Calculated properties

At the r²SCAN level, Ba2As in I4/mmm, tetragonal shows a unit-cell parameter a of 5.030 Å and a c-axis lattice parameter of 18.02 Å. Experimentally, it has a = 5.13, c = 17.36 Å (diffraction). According to LDA, Ag4Cd2Sn2Te7Se in P1, triclinic (near pair) (remark: doubtful: it includes the strain energy of another functional's geometry) has an E(pair) − E(isolated defects) of 0.008 eV. At the vdW-DF-cx level, LaYRu2Si2 in P4mm, tetragonal (remark: doubtful: it includes the strain energy of another functional's geometry) shows a heat of formation of -0.77 eV atom⁻¹. At the PBEsol level, Ga(Pt) in FePtPdNi5 in Amm2, orthorhombic (substitution level 1/4) shows a near-Fermi-level density of states (DOS, window half-width ≈ 0.4 eV) of 1.125 states/eV per atom, a net spin magnetic moment per cell of 24.95 μB and a maximum spin magnetic moment on a single atom of 2.997 μB. At the PBEsol level, neutral v(As) (site 1 of 2) in K2As3 in Fmmm, orthorhombic (30 atoms/cell) shows a net spin magnetic moment per cell of 1.032 μB and a maximum spin magnetic moment on a single atom of 0.135 μB. At the r2SCAN+D3(BJ) level, CdBiS2Cl in C2/m, monoclinic shows an effective mass of electrons of 0.38 m_e. At the HISS level, the (110) surface of EuHg in Pm-3m (13.4 Å film) (remark: doubtful) shows a near-Fermi-level density of states (DOS, window half-width ≈ 0.2 eV) of 0.608 states/eV per atom. At the PBEsol level, Sn(Ti) (site 1 of 2) in La2Ti2SiO9 in C2/m, monoclinic (substitution level 1/4) shows a substitution energy E_sub of 4.98 eV.